We ran r²SCAN on InBSb2 (R3m) and found that its volume per atom is 26 Å³/atom.
When Cu2In2SnSb (P-4m2) (biaxially strained by +1.5% in the (001) plane) is calculated with SevenNet-0 (machine-learned potential), the volume per atom is 23 Å³/atom.
We ran BLYP on NaYAsBr (R3m) (under 8 GPa pressure) and found that its volume per atom is 24 Å³/atom.
When cubic BaTiO3 (Pm-3m) is calculated with LDA, the volume per atom is 12 Å³/atom. Experimentally, it has a volume of 12.87 Å³/atom (diffraction).
We ran PET-MAD-S 1.6 (machine-learned potential) on TaWMoN3 (R3) (+1.5% biaxial strain in the (0001) plane) and found that its volume per atom is 11 Å³/atom.
When Ga2NP (P3m1) (under 5 GPa pressure) is calculated with PET-MAD-S 1.6 (machine-learned potential), the volume per atom is 15 Å³/atom.
When pyrochlore Bi2Sn2O7 is calculated with r²SCAN, the volume per atom is 14 Å³/atom.
We ran rev-vdW-DF2 on BePbF4 (Pnma) and found that its volume per atom is 15 Å³/atom. Measurements on it find a volume of 12.91 Å³/atom (diffraction).
When Ag (I4/mmm) is calculated with PBE, the volume per atom is 18 Å³/atom. Experimentally, Ag (Fm-3m) has a volume of 16.87 Å³/atom (diffraction).
When WMo3S8 (Imm2) is calculated with PBE+D3(BJ), the volume per atom is 17 Å³/atom.
We ran PW91 on Cd4SeTe3 (Cm) (biaxially strained by +2.4% in the (100) plane) and found that its volume per atom is 36 Å³/atom.
When PbSiS4 (P-4m2) is calculated with PBE+D3(BJ), the volume per atom is 23 Å³/atom.
We ran SevenNet-0 (machine-learned potential) on SrHf7 (Pmm2) (biaxially strained by +2.25% in the (001) plane) (remark: doubtful: it relaxed to a cell whose proportions differ from the given one's by over 8%) and found that its volume per atom is 25 Å³/atom.
We ran PBE on SrBaTi2O6 (Amm2) and found that its volume per atom is 13 Å³/atom.
We ran rev-vdW-DF2 on Mo2SeTe3 (P3m1) and found that its volume per atom is 24 Å³/atom.
We ran PBE on Sn2Ge2SeTe3 (Cm) (-1% [001] uniaxial strain) and found that its volume per atom is 29 Å³/atom.